HSE06 gives KNaMg2F6 [Fm-3m] a mean atomic volume of 12.4 Å³/atom. r2SCAN gives tetragonal F2NaSY [#99] an E_f of -3.18 eV per atom. r2SCAN+D4 gives C5H8O4Se2 [P1] a ρ of 2.30 g/cm³ and an energy relative to competing phases of 288 meV atom⁻¹. r2SCAN gives monoclinic GdOs5Ta4 [#10] a net magnetic moment μ of 0.72 Bohr magnetons per atom. r2SCAN0 predicts that K2NiF4-type F4MgRb2 has a calculated direct band gap of 10.07 eV, a ρ of 4.04 g/cm³ and an energy relative to competing phases of -10 meV atom⁻¹. PBEsol+DMFT at 600 K, paramagnetic predicts that cubic LaTiO3 [Pm-3m] (double counting: following, kelvin: 600) has a gap in the paramagnetic DMFT spectral function of 0.0 eV, a correlation-induced mass enhancement calculated with DMFT of 1.4, a DMFT electronic specific heat coefficient per formula unit of 7.1 mJ/(mol K²), a maximum persistent local moment μ_loc (one Cartesian component, paramagnetic DMFT) of 0.2 μB and a maximum root-mean-square z component of the instantaneous local moment in DMFT of 1.31 μB. In experiments on LaTiO3 (Pnma), the band gap is 0.1 eV (300 K, optical conductivity). r2SCAN gives tetragonal AsLiTiZr [#129] an E_f of -0.73 eV per atom. r2SCAN gives cubic Ba2MnNbO6 [#225] a ρ of 6.48 g/cm³ and an atomization energy per atom of 6.01 eV per atom. PBE gives trigonal Ag4Mn [#164] a largest atomic magnetic moment of 3.81 μB, a volume magnetization μ_0M of 0.00 T, an absolute spin polarisation at the Fermi level of 0.0 % and an energy of the lowest non-ferromagnetic order relative to the ferromagnetic state of -120 meV per magnetic atom. PBE predicts that orthorhombic BMnW [#62] has a largest atomic magnetic moment of 1.42 μB, a volume magnetization μ_0M of 0.55 T, an absolute spin polarisation at the Fermi level of 23 % and an energy of the lowest non-ferromagnetic order relative to the ferromagnetic state of 33 meV per magnetic atom. r2SCAN+U+rVV10 gives trigonal Br6MnNaRu [#149] a mean atomic volume of 27.0 Å³/atom. r2SCAN predicts that hexagonal SrZn5 [#191] has a shear modulus G of 36.9 GPa and a Young's modulus E of 93 GPa.